Calculated properties

According to DD-r2SCANH, LiVO<sub>3</sub> (lithium metavanadate) (P2<sub>1</sub>/c) has a theoretical bandgap of 5.9 eV. As measured, LiVO3 (C2/c) has a band gap of 3.1 eV (powder, 295 K, diffuse reflectance).

According to r2SCAN with the coupling to phonons, Al<sub>3</sub>RhSc<sub>4</sub> (Im-3m) (spin-orbit: if heavy) has an electronic heat capacity coefficient calculated with r2SCAN, after any correction for spin-orbit interaction of 4.28 mJ/(mol K²).